Calculated properties

Y2InGaO6 (P-6m2, No. 187), under +2.4% shear between [11-20] and [0001]; MACE-MPA-0 (machine-learned potential); E_strained − E_unstrained 2.103 meV/atom; τ 2.039 GPa
Sn2SeS3, sheet, isotropic in-plane strain of +1.5%; HSE06@PBE; E_vac − E_VBM 7.1 eV
Y3CF5 (P-62m, No. 189), at 6 GPa; GLLB-SC; hole effective mass (harmonic mean over directions) 0.789 m0
orthorhombic tridymite (silicon dioxide) (C2221, No. 20), ε_biax = +1.5% in the (001) plane, all other strains zero; HSE06@PBE; calculated energy gap 7.4 eV; vs measured: unstrained SiO2 (amorphous): band gap 8.9 eV (approximate)
B2 TiPd (Pm-3m); AM05; D(E) averaged from about 0.2 eV below to about 0.2 eV above EF 1.543 states/eV per atom; avg. Fermi velocity vF 3.611 10⁵ m/s
BaLiTeF (P4/nmm, No. 129); PBE+D3(BJ); lowest zone-center optical phonon frequency (negative if imaginary) 74.74 cm-1
SrAl2ZrO6 (P4/mmm, No. 123), at 3 GPa; GGA-PBEsol; cell parameter a 3.662 angstrom; cell length c 7.341 angstrom; theoretical density 5.544 g/cc; mean nearest-neighbour distance 1.970 angstrom; d_min(Al–first shell) 1.816 angstrom; d_max from Al to its first coordination shell 1.855 angstrom
GeSi4 (R3m, No. 160), uniaxial strain ∥ [11-20]: +1.5%; GFN1-xTB (tight binding); calculated Eg (direct) 1.018 eV
hafnium titanate (C2/m, No. 12), +4.5% biaxial strain parallel to (001); GGA-PBEsol; calculated Eg (direct) 3.074 eV
SrSc2NbO6 (R32), at 6 GPa; r2SCAN+SOC; DOS at EF 0.599 states/eV per atom
HfVN2 (P4/mmm, No. 123), AFM, alternating (100) planes; GGA-PBEsol; theoretical density 10.45 g/cc; mean nearest-neighbour distance 2.166 angstrom
GaAl5N6 (P3m1, No. 156); PET-MAD-S 1.6+D3(BJ) (machine-learned potential); heat of formation -1.5 eV/atom
B20 cobalt monosilicide, +2.4% biaxial strain parallel to (111); GFN1-xTB (tight binding); E_strained − E_unstrained 10.46 meV/atom; mean in-plane stress (negative in compression) 5.648 GPa
LaSnScTiO6 (F-43m, No. 216); AM05 (remark: doubtful: it includes the strain energy of another functional's geometry); heat of formation -3.0 eV/atom
CaMnBi2 (P4/nmm, No. 129), under +4.5% shear between [110] and [001]; r²SCAN (remark: not the ground state); net magnetic moment μ 1.1 μ_B/atom
GeSi2O6 (C222); GGA-PBE; conduction-band effective mass 0.55 m0
gold; GGA-PBE; theoretical density 17.98 g/cc; cell parameter a 4.175 angstrom; vs measured: density 19.31 g/cm³ (fcc), a = 4.07 Å (cubic)
CuMnNiF6 (P42nm, No. 102); PBE+U; net magnetic moment μ 0.0 μ_B/atom
ZnRh2O4 (Fd-3m); GGA-PBEsol; V/N 11 Å³/atom; vs measured: volume 11.12 Å³/atom (diffraction)
InGaS2 (P-6m2, No. 187); GGA-PBEsol; hole effective mass (harmonic mean over directions) 0.328 m0
Cs3TaO8 (I-42m, No. 121), +3% biaxial strain parallel to (110); DFT-LDA; calculated energy gap 3.3 eV
Ca2ZrSnO6 (P4/mmm, No. 123), using the Sr2ZrSnO6 cell parameters; GGA-PBE; conduction-band effective mass 0.32 m0
ZrGeTe4 (Cmc21, No. 36), under +2.25% shear between [100] and [001]; r2SCAN+D3(BJ); calculated energy gap 0.4 eV; vs measured: ZrGeTe4 (Cmc21): optical gap 0.5 eV (roughly, an indirect gap, at room temperature, from a Tauc plot, on bulk flakes)
WSeTe, sheet, isotropic in-plane strain of +1.6%; GGA-PBE; lowest zone-center optical phonon frequency (negative if imaginary) 134.8 cm-1
Zr2NbV2Re (C2/m, No. 12), ε_biax = +3% in the (010) plane, all other strains zero; optB86b-vdW; D(E) averaged from about 0.2 eV below to about 0.2 eV above EF 1.228 states/eV per atom
Na3V2FeO6 (C2/m); PBE+U; V/N 11 Å³/atom
Pt3Sn (Pm-3m, No. 221), using the Ti3Sn cell parameters; GGA-PBE; mean nearest-neighbour distance 2.944 angstrom; average distance from the Pt site to its 12 nearest neighbors 2.944 angstrom
MnFe2Co (P3m1); SevenNet-0 (machine-learned potential) (remark: without LO-TO splitting); top zone-centre optical mode 370 cm-1
Hf4CrN5 (I4/m, No. 87), -3% biaxial strain parallel to (001); MS2 (remark: doubtful: the run may have ended in a false, metastable or unconverged electronic or spin state); D(E) averaged from about 0.2 eV below to about 0.2 eV above EF 0.314 states/eV per atom; DOS spin polarization near EF 3.23 %; highest spin moment of any atom 1.606 μB
CaCuFe4O8 (R3m, No. 160); PET-OMat-S (machine-learned potential); elastic constant C44 49.28 GPa; νH 0.313; longitudinal wave velocity of the polycrystalline aggregate 6.746 km s⁻¹; polycrystalline transverse sound velocity 3.521 km s⁻¹; θD from the mean sound velocity 517.1 K
Ge2N2O (Cmc21, No. 36), under uniaxial strain of +2.4% in the [001] direction, other dimensions fixed; GGA-PBE; tension-positive uniaxial stress 5.528 GPa
Mg6ZnS7 (R-3m, No. 166), uniaxial strain ∥ [0001]: +1%; GGA-PBEsol; conduction-band effective mass 0.40 m0